DFT results

cementite (Fe3C) (Pnma) / PBE+D3 / formation energy per atom: 0.02 eV/atom; vs experiment: formation enthalpy = 21 kJ/mol (298 K)
tungsten tetrachloride (C2/m, #12) / MACE-MPA-0 (a learned potential that was trained on PBE), at its own relaxed structure and not DFT's (remark: in space group Immm) / formation energy per atom: -0.83 eV/atom; vs experiment: formation enthalpy = -0.918 eV/atom (298 K)
B2 HfCo (Pm-3m, #221) / vdW-DF-cx / formation energy per atom: -0.40 eV/atom; vs experiment: formation enthalpy = -85.6 kJ/mol (298 K, direct synthesis calorimetry)
AlB2-type uranium diboride / r2SCAN+D3 / formation energy per atom: -0.60 eV/atom; vs experiment: formation enthalpy = -164.43 kJ/mol (298 K)
mercury(II) chloride (Pnma, #62) / MACE-MPA-0 (a learned potential that was trained on PBE), at its own relaxed structure and not DFT's / formation energy per atom: -0.60 eV/atom; vs experiment: formation enthalpy = -224.3 kJ/mol (orthorhombic)
Cu2ZnSnS4 (I-4) / OFR2 / formation energy per atom: -0.51 eV/atom; vs experiment: formation enthalpy = -468 kJ/mol (at 298 K, by reaction calorimetry from simple sulphides)
gadolinium hexaboride (Pm-3m, #221) / PBEsol / formation energy per atom: -0.46 eV/atom
LuCo3 (R-3m) / PBE / formation energy per atom: -0.21 eV/atom
Rb3Nb2AsSe11 (Cc, #9) / RPBE / formation energy per atom: -0.71 eV/atom
lacunar spinel GaNb4S8 / HSE06 / formation energy per atom: -1.15 eV/atom
demicheleite-(Br) (BiSBr) (Pnma) / revPBE+D3 / formation energy per atom: -0.63 eV/atom; vs experiment: formation enthalpy = -168.2 kJ/mol (powder, 298 K, decomposition pressure measurements)
C15 NdPt2 / vdW-DF2 / formation energy per atom: -1.07 eV/atom; vs experiment: formation enthalpy = -293.8 kJ/mol (powder, direct synthesis calorimetry)
potassium metasilicate (P21/c, #14) / HSE06+D3 / formation energy per atom: -2.51 eV/atom; vs experiment: K2SiO3 (phase not stated): formation enthalpy = -365.9 kcal/mol (298 K)
TaNi3 (P21/m, #11) / LDA / formation energy per atom: -0.41 eV/atom
trirutile cobalt antimonate / PBEsol / formation energy per atom: -1.30 eV/atom
orthorhombic potassium cyanide (Pmmn, #59) / LAK / formation energy per atom: -0.41 eV/atom; vs experiment: KCN (Fm-3m): formation enthalpy = -0.3904 eV/atom (298 K)
layered perovskite strontium pyroniobate (Cmc21, #36) / LDA / formation energy per atom: -3.28 eV/atom
lithium fluoride / PBE / formation energy per atom: -2.94 eV/atom; vs experiment: formation enthalpy = -616 kJ/mol (298 K)
CdI2-type titanium ditelluride / OFR2 / formation energy per atom: -0.79 eV/atom; vs experiment: formation enthalpy = -50.9 kcal/mol
Sc5Si3 (P63/mcm, #193) / LAK / formation energy per atom: -0.74 eV/atom; vs experiment: formation enthalpy = -719.1 kJ/mol, or -0.9316 eV/atom (solute-solvent drop calorimetry at 1473 K)
C15 ScAl2 / r²SCAN / formation energy per atom: -0.53 eV/atom; vs experiment: formation enthalpy = -141.6 kJ/mol (reaction calorimetry)
chromium(III) fluoride (R-3c, #167) / r2SCAN+D3 (remark: D3 may have made this false) / formation energy per atom: -3.12 eV/atom; vs experiment: formation enthalpy = -1147 kJ/mol (298.15 K, critical assessment of measured equilibria)
K3Cr2P3S12 (P21/c, #14) / B3LYP (remark: it relaxed far from the starting structure) / formation energy per atom: -0.90 eV/atom
K3SmGa3B12S12I (P6322, #182) / BEEF-vdW / formation energy per atom: -0.83 eV/atom